Sb2Se2Te (R-3m); vdW-DF; mean atomic volume 32.7 A^3/atom; vs experiment: Sb2Se2Te (R3m): volume = 28.79 Å³/atom (diffraction)
PbSc₂Te₄, 2D slab; HSEsol; valence band maximum below the vacuum level 5.72 eV
omega-Ta (P6/mmm); r2SCAN; density of states within about 0.2 eV of the Fermi energy 0.979 states/eV per atom; average vF 4.916 10⁵ m/s; c11 307.0 GPa; c12 173.0 GPa; c13 78.63 GPa; c33 451.5 GPa
TiCo₆Ge₆ (P6/mmm), +1% (11-20) biaxial strain; PBEsol; density of states within about 0.4 eV of the Fermi energy 0.822 states/eV per atom; energy relative to the unstrained structure 3.037 meV per atom; average in-plane stress (tensile positive) 4.064 GPa